According to HSEsol, TlAlI4 (P21/c) has a calculated Eg (direct) of 4.29 eV, a calculated density of 4.88 g/cm³ and an energy relative to competing phases of -60 meV per atom. At the r2SCAN level, LiAlSi2O6 (P21212) shows a calculated Eg (direct) of 6.03 eV. According to r2SCAN, MgAc2ZrO6 (C2/m) has a calculated Eg (direct) of 4.97 eV. According to HSE06, Na8Li2O5 (R-3m) has a calculated Eg (direct) of 3.76 eV. According to HSE06, Li2O (dilithium oxide) (P63mc) has a calculated Eg (direct) of 6.82 eV. According to HSEsol, ordered ZnTe0.5S0.5 (I-42d) has a calculated Eg (direct) of 2.48 eV, a calculated density of 5.19 g/cm³ and an energy relative to competing phases of 37 meV per atom. At the r2SCAN level, AgCrS2 (silver chromium disulfide) (R3m) shows a calculated Eg (direct) of 1.72 eV. At the HSE06 level, LaI3 (lanthanum(III) iodide) (Cmcm) shows a calculated Eg (direct) of 2.89 eV and a calculated band gap including spin-orbit coupling of 2.38 eV. As measured, it has a band gap of 3.3 eV. According to HSE06, YCd4O(BO3)3 (Cm) has a calculated Eg (direct) of 3.89 eV, a calculated density of 5.65 g/cm³ and an energy relative to competing phases of 6 meV per atom. According to HSE06, BaHgTe2 (Pmc21) has a calculated Eg (direct) of 1.38 eV. At the r²SCAN+U level, MgFeVO4 (Imma) shows a calculated Eg (direct) of 0.98 eV. At the HSE06 level, Ca2TiF6 (P-3m1) shows a calculated Eg (direct) of 3.38 eV.